First-principles data

- Al2Lu6C in P4/mmm, #123: r²SCAN+rVV10 formation energy -0.40 eV per atom
- BiInO4 in P2/c: r2SCAN magnetization M 0.00 Bohr magnetons per atom
- GeSb2Se4 in R3m: vdW-DF-cx magnetization M 0.00 Bohr magnetons per atom
- Gd2O2Te in I4/mmm, #139: r2SCAN mean atomic volume 19.8 Å³/atom; vs experiment: volume 19.67 Å³/atom (diffraction)